{"compound": "CoMnS2", "space_group": "P-4m2, no. 115", "method": "r2SCAN+U+rVV10", "remark": "without LO-TO splitting", "highest optical phonon frequency at Γ [cm^-1]": 319}
{"compound": "BaIn2Te2Se2", "space_group": "Cccm", "method": "r2SCAN+rVV10", "remark": "without LO-TO splitting", "highest optical phonon frequency at Γ [cm^-1]": 224}
{"compound": "beta-silver metavanadate", "space_group": "Cm, no. 8", "method": "r2SCAN", "remark": "without LO-TO splitting", "highest optical phonon frequency at Γ [cm^-1]": 904, "experiment": "highest zone-centre phonon 947 cm⁻¹ (powder, 295 K, Raman spectroscopy)"}
{"compound": "K3VO3S", "space_group": "P21/m, no. 11", "method": "r2SCAN", "remark": "without LO-TO splitting", "highest optical phonon frequency at Γ [cm^-1]": 878}
{"compound": "MgS (magnesium sulphide)", "space_group": "R3m, no. 160", "method": "r2SCAN", "remark": "without LO-TO splitting", "highest optical phonon frequency at Γ [cm^-1]": 409, "experiment": "MgS (Fm-3m): highest zone-centre phonon 240 cm⁻¹ (infrared spectroscopy)"}
{"compound": "Ba6PdS5", "space_group": "C2/m, no. 12", "method": "r2SCAN+rVV10", "remark": "without LO-TO splitting", "highest optical phonon frequency at Γ [cm^-1]": 215}
{"compound": "Ba3Tb2O5Cl2", "space_group": "I4/mmm, no. 139", "method": "r2SCAN", "remark": "has imaginary modes; without LO-TO splitting", "highest optical phonon frequency at Γ [cm^-1]": 686}
{"compound": "Ba4ZrSe6", "space_group": "R-3c, no. 167", "method": "r2SCAN+rVV10", "remark": "without LO-TO splitting", "highest optical phonon frequency at Γ [cm^-1]": 193}
{"compound": "Sr2MgWO6", "space_group": "Fm-3m", "method": "r2SCAN", "remark": "has imaginary modes; without LO-TO splitting", "highest optical phonon frequency at Γ [cm^-1]": 873, "experiment": "Sr2MgWO6 (I4/m): highest zone-centre phonon 857 cm⁻¹ (powder, Raman)"}
{"compound": "Sr2In2O5", "space_group": "C2/m, no. 12", "method": "r2SCAN", "remark": "without LO-TO splitting", "highest optical phonon frequency at Γ [cm^-1]": 577}
{"compound": "Er2MgSe4", "space_group": "Fd-3m", "method": "r2SCAN+rVV10", "remark": "without LO-TO splitting", "highest optical phonon frequency at Γ [cm^-1]": 263}
{"compound": "Sr2LaMoO6", "space_group": "P21/c, no. 14", "method": "r2SCAN+U", "remark": "without LO-TO splitting", "highest optical phonon frequency at Γ [cm^-1]": 743}
{"compound": "Y2CS", "space_group": "R-3m, no. 166", "method": "r2SCAN", "remark": "without LO-TO splitting", "highest optical phonon frequency at Γ [cm^-1]": 477}
{"compound": "K2UGeO6", "space_group": "P42/m", "method": "r2SCAN", "remark": "without LO-TO splitting", "highest optical phonon frequency at Γ [cm^-1]": 841}
{"compound": "CaCoF4", "space_group": "I41/a, no. 88", "method": "r2SCAN+U", "remark": "without LO-TO splitting", "highest optical phonon frequency at Γ [cm^-1]": 458}
{"compound": "Cu2CdGeTeSe3", "space_group": "Cm, no. 8", "method": "r2SCAN+rVV10", "remark": "without LO-TO splitting", "highest optical phonon frequency at Γ [cm^-1]": 259}
{"compound": "CsRb3Se2", "space_group": "Pmc21", "method": "r2SCAN+rVV10", "remark": "without LO-TO splitting", "highest optical phonon frequency at Γ [cm^-1]": 125}
{"compound": "Cu3SbSe3", "space_group": "Pnma", "method": "r2SCAN", "remark": "without LO-TO splitting", "highest optical phonon frequency at Γ [cm^-1]": 223}
{"compound": "Ba6IrP2Br3", "space_group": "C2/m", "method": "r2SCAN+rVV10", "remark": "without LO-TO splitting", "highest optical phonon frequency at Γ [cm^-1]": 222}
{"compound": "GeV3O9", "space_group": "Cc, no. 9", "method": "r2SCAN+U", "remark": "without LO-TO splitting", "highest optical phonon frequency at Γ [cm^-1]": 1019}
{"compound": "Cd4ZnO5", "space_group": "R3m, no. 160", "method": "r2SCAN", "remark": "without LO-TO splitting", "highest optical phonon frequency at Γ [cm^-1]": 550}
{"compound": "KNiCl3 (potassium nickel trichloride)", "space_group": "P63cm, no. 185", "method": "r2SCAN+U", "remark": "without LO-TO splitting", "highest optical phonon frequency at Γ [cm^-1]": 290}
{"compound": "Ba5(BO3)3F", "space_group": "Pnma, no. 62", "method": "r2SCAN", "remark": "without LO-TO splitting", "highest optical phonon frequency at Γ [cm^-1]": 1296}
{"compound": "Zn3O(SO4)2", "space_group": "P21/m", "method": "r2SCAN", "remark": "has imaginary modes; without LO-TO splitting", "highest optical phonon frequency at Γ [cm^-1]": 1224}
{"compound": "Ba2Fe2O5 (dibarium ferrite)", "space_group": "Imma, no. 74", "method": "r2SCAN+U", "remark": "without LO-TO splitting", "highest optical phonon frequency at Γ [cm^-1]": 805}
{"compound": "Y3CrS6", "space_group": "Pnnm, no. 58", "method": "r2SCAN", "remark": "without LO-TO splitting", "highest optical phonon frequency at Γ [cm^-1]": 397}
{"compound": "HfCoGa", "space_group": "P-62m, no. 189", "method": "r2SCAN", "remark": "without LO-TO splitting", "highest optical phonon frequency at Γ [cm^-1]": 247}
{"compound": "NaMg(SO4)F·2H2O", "space_group": "P21/m, no. 11", "method": "r2SCAN", "remark": "without LO-TO splitting", "highest optical phonon frequency at Γ [cm^-1]": 3603}
{"compound": "NaBiCu2F8", "space_group": "I422", "method": "r2SCAN", "remark": "without LO-TO splitting", "highest optical phonon frequency at Γ [cm^-1]": 505}
{"compound": "AsTeSe3", "space_group": "P21/m, no. 11", "method": "r2SCAN+rVV10", "remark": "has imaginary modes; without LO-TO splitting", "highest optical phonon frequency at Γ [cm^-1]": 238}
{"compound": "TiTaV2O6", "space_group": "P1", "method": "r2SCAN+U", "remark": "without LO-TO splitting", "highest optical phonon frequency at Γ [cm^-1]": 702}
{"compound": "CaAl2Se4", "space_group": "Cccm, no. 66", "method": "r2SCAN+rVV10", "remark": "without LO-TO splitting", "highest optical phonon frequency at Γ [cm^-1]": 439}